DFT results

We ran PBE on mercury zinc telluride (HgZnTe2) [R3m, No. 160] (under biaxial strain of +1.2% in the (11-20) plane) (remark: without LO-TO splitting) and found that its top zone-centre optical mode is 156 cm⁻¹. Experiment gives GaAs (P63mc) a highest zone-centre phonon of 267 cm⁻¹ (nanostructure, Raman scattering at room temperature). We ran PBEsol on wurtzite GaAs [P63mc] (remark: without LO-TO splitting) and found that its top zone-centre optical mode is 263 cm⁻¹. We ran PBE on ferroelectric LiTaO3 (under biaxial strain of -2.4% in the (0001) plane) (remark: without LO-TO splitting) and found that its top zone-centre optical mode is 895 cm⁻¹. We ran SevenNet-0 (machine-learned potential) on quaternary Heusler VMnCoAl [F-43m] (remark: without LO-TO splitting) and found that its top zone-centre optical mode is 288 cm⁻¹. We ran SevenNet-l3i5 (machine-learned potential) on barium zirconium titanium sulfide (Ba3ZrTi2S9) [P4mm, No. 99] (remark: without LO-TO splitting) and found that its top zone-centre optical mode is 414 cm⁻¹. We ran PBEsol on barium lead titanium oxide (Ba2PbTiO6) [Fm-3m, No. 225] (remark: without LO-TO splitting) and found that its top zone-centre optical mode is 722 cm⁻¹. When OsPBi [Pmn21, No. 31] is calculated with PET-MAD-S 1.6 (machine-learned potential) (remark: without LO-TO splitting), the top zone-centre optical mode is 464 cm⁻¹. Experimentally, MgF2 (P42/mnm) has a highest zone-centre phonon of 515 cm⁻¹ (polarized Raman scattering at room temperature). We ran rSCAN on fluorite-type MgF2 (remark: without LO-TO splitting) and found that its top zone-centre optical mode is 418 cm⁻¹. Experiment gives CuI (F-43m) a highest zone-centre phonon of 133.3 cm⁻¹ (zinc blende (gamma), single crystal, 10 K, first-order Raman scattering). We ran PBE on γ-CuI [F-43m, No. 216] (remark: without LO-TO splitting) and found that its top zone-centre optical mode is 121 cm⁻¹. We ran SevenNet-l3i5 (machine-learned potential) on titanium yttrium nitride (Ti3YN) [Pm-3m, No. 221] (remark: without LO-TO splitting) and found that its top zone-centre optical mode is 170 cm⁻¹. We ran PBEsol on Mg4SnSiO8 [P3m1, No. 156] (uniaxial [0001] strain of +1.5%) (remark: without LO-TO splitting) and found that its top zone-centre optical mode is 875 cm⁻¹. We ran PBEsol on tantalum niobium phosphide (TaNbP2) [Imm2, No. 44] (remark: without LO-TO splitting) and found that its top zone-centre optical mode is 400 cm⁻¹. When SnSiO4 [F-43m, No. 216] is calculated with PBE (remark: without LO-TO splitting), the top zone-centre optical mode is 1037 cm⁻¹. We ran CHGNet 0.3.0 (machine-learned potential) on gold titanium molybdenum oxide (Au2TiMoO6) [P4/mmm, No. 123] (remark: without LO-TO splitting) and found that its top zone-centre optical mode is 615 cm⁻¹. We ran PET-OMAD-S (machine-learned potential) on CdSnSeTe [P3m1, No. 156] (remark: without LO-TO splitting) and found that its top zone-centre optical mode is 148 cm⁻¹. When Ge2CO2 [I-4m2, No. 119] (+1% (001) biaxial strain, out-of-plane dimension fixed) is calculated with PBE+D3(BJ) (remark: without LO-TO splitting), the top zone-centre optical mode is 759 cm⁻¹. Experiment gives unstrained CaO (Fm-3m) a highest zone-centre phonon of 295 cm⁻¹ (infrared dielectric response). When rock-salt CaO [Fm-3m] (+1% biaxial strain in the (001) plane) is calculated with PBE (remark: without LO-TO splitting), the top zone-centre optical mode is 274 cm⁻¹. When CsLaZr2O6 [Amm2] is calculated with r2SCAN (remark: without LO-TO splitting), the top zone-centre optical mode is 722 cm⁻¹. When fluorite-type CoSi2 [Fm-3m, No. 225] is calculated with GFN1-xTB (tight binding) (remark: without LO-TO splitting), the top zone-centre optical mode is 337 cm⁻¹. We ran PBE+D3(BJ) on zirconium chloride (ZrCl4) [P2/c, No. 13] (uniaxial [010] strain of -3%) (remark: without LO-TO splitting) and found that its top zone-centre optical mode is 396 cm⁻¹. Experiment gives unstrained Si (Fd-3m) a highest zone-centre phonon of 520 cm⁻¹ (Raman scattering). When Si [Ia-3, No. 206] (under biaxial strain of +3% in the (001) plane) is calculated with PBE (remark: without LO-TO splitting), the top zone-centre optical mode is 420 cm⁻¹. When ReMn2Si [Fm-3m] is calculated with PBEsol (remark: without LO-TO splitting), the top zone-centre optical mode is 325 cm⁻¹. When YAlPAs [R3m, No. 160] (with the lattice vectors of InAlPAs) is calculated with PBEsol (remark: without LO-TO splitting), the top zone-centre optical mode is 447 cm⁻¹. When HfPdAl intermetallic [F-43m, No. 216] (with the lattice vectors of HfAuAl) is calculated with PET-OMat-S (machine-learned potential) (remark: without LO-TO splitting), the top zone-centre optical mode is 208 cm⁻¹. When Pt3Co2Ni intermetallic [Cmmm, No. 65] is calculated with PET-OMat-S (machine-learned potential) (remark: without LO-TO splitting), the top zone-centre optical mode is 224 cm⁻¹. When Cs2IBr [Fm-3m, No. 225] (under biaxial strain of +1.6% in the (001) plane) is calculated with LDA (remark: without LO-TO splitting), the top zone-centre optical mode is 78 cm⁻¹. We ran PBEsol on HfNbCr2Mo4 [P4/mmm] (remark: without LO-TO splitting) and found that its top zone-centre optical mode is 282 cm⁻¹. We ran PET-MAD-S 1.6 (machine-learned potential) on zirconium aluminum nitride (Zr4AlN3) [P63/mmc, No. 194] (remark: without LO-TO splitting) and found that its top zone-centre optical mode is 508 cm⁻¹. When CdS (F-43m) is measured, the highest zone-centre phonon is 246 cm⁻¹ (film, 4.1 nm, 100 K, in situ resonant Raman). We ran PBEsol on hawleyite (CdS) (uniaxial [001] strain of +1%) (remark: without LO-TO splitting) and found that its top zone-centre optical mode is 236 cm⁻¹. We ran PBE on ruthenium nickel silicide (RuNiSi2) [Pmn21, No. 31] (remark: without LO-TO splitting) and found that its top zone-centre optical mode is 495 cm⁻¹. When yttrium aluminum oxide (YAlO3) [I4/mcm, No. 140] is calculated with MACE-MPA-0 (machine-learned potential) (remark: without LO-TO splitting), the top zone-centre optical mode is 771 cm⁻¹. When Fe2PtNi2 intermetallic [R-3m, No. 166] is calculated with MACE-MPA-0 (machine-learned potential) (remark: without LO-TO splitting), the top zone-centre optical mode is 268 cm⁻¹.